Calculations on ordered Al0.25Ga0.75N in No. 25 with PBEsol yield a transverse elastic wave velocity in the polycrystal of 4.477 km s⁻¹ and a Debye temperature from elastic wave velocities of 663.5 K.
With r2SCAN, we obtain for TaNiGa in P-62m (-1% biaxial strain in the (0001) plane) a cell length a of 6.231 Å, a unit-cell edge length c of 3.736 Å, a density of 12.27 g cm⁻³, a mean nearest-neighbor separation of 2.453 Å, a shortest Ga–X distance (X in the first shell) of 2.369 Å and a d_max from Ga to its first coordination shell of 2.443 Å.
Calculations on ordered Cd0.4Hg0.6S in No. 160 (+1.2% uniaxial strain along [1-100]) with HSE06 yield a calculated minimum vertical band gap of 0.914 eV, an E_strain of 0.585 meV/atom and an axial stress under uniaxial loading (tensile positive) of 0.642 GPa.
With HSE06, we obtain for Lu2Si2O7 in Fd-3m (on the lattice of Sc2Si2O7) a calculated bandgap of 7.1 eV. Experiment gives unstrained Lu2Si2O7 (C2/m) an optical gap of 7.15 eV (10 K, exciton peak in synchrotron VUV luminescence excitation).
Calculations on Ca4SnGeS6 in C2/m with HSE06 (remark: doubtful) yield an electron effective mass m* of 0.20 m0.
With HSE06+D3(BJ), we obtain for AuCl3 (gold(III) chloride) in No. 14 (at 8 GPa) an electron effective mass m* of 1.30 m0.
Calculations on Cd8S5Se2Te in No. 156 with HSE06 yield a formation enthalpy of -0.7 eV atom⁻¹.
Calculations on Zr4Ti2WBi in No. 38 with PBEsol yield a bulk modulus B0 of 115 GPa.